DFT results

compound; space group; system; experimental value; method; remark; result
SnSi2O6; No. 21; -; -; r²SCAN; doubtful; hole effective mass m_h* harmonically averaged over directions 1.980 m₀
YCoGe5; No. 123; -; -; GGA-PBE; -; theoretical bandgap energy 0.0 eV
Fe4SnSi3; No. 146; -; -; SevenNet-0 (machine-learned potential); -; average volume per atom 13 Å^3/atom
CaF2-type AuIn2; -; -; volume 22.91 Å³/atom (diffraction); SevenNet-0 (machine-learned potential); -; average volume per atom 25 Å^3/atom
RbSr3AsSe2; No. 123; biaxially strained by -2% in the (001) plane; -; vdW-DF-cx; -; "DOS within ~0.2 eV of E_F 0.192 states/eV per atom; strain-induced change in total energy 7.844 meV atom⁻¹; mean in-plane stress (negative in compression) -1.891 GPa"
PbF4; No. 139; -; -; PBE+D3(BJ); without LO-TO splitting; highest Γ-point phonon frequency 569 cm^-1
K2LiVS4; No. 70; (001)-plane biaxial strain: +2%, cell clamped out of plane; -; PBEsol+U; -; CBM effective mass 1.85 m₀
Hg2ClI; No. 107; uniaxial strain ∥ [110]: +1%; -; DFT-LDA; without LO-TO splitting; highest Γ-point phonon frequency 243 cm^-1